Computed values

In the lab, LaAlO3 (Pm-3m) shows a volume of 11.08 Å³/atom (diffraction). Within PET-OMat-S+D3(BJ) (machine-learned potential), LaAlO3 (lanthanum aluminum oxide) in I4/mcm, no. 140 is found to have a volume of 10.9 Å³/atom.